In experiments on PbHfO3 (Pbam), the volume is 13.97 Å³/atom (diffraction). With PBE, we obtain for cubic PbHfO3 [Pm-3m] a volume of 14.4 A^3/atom.
Calculations on filled skutterudite LaFe4Sb12 (biaxially strained by +0.75% in the (111) plane) with PBE yield a D(E) averaged from about 0.4 eV below to about 0.4 eV above E_F of 0.342 states/eV per atom, a spin polarization P close to the Fermi level of -49.86 % and a maximum site-projected spin moment of 0.371 Bohr magnetons.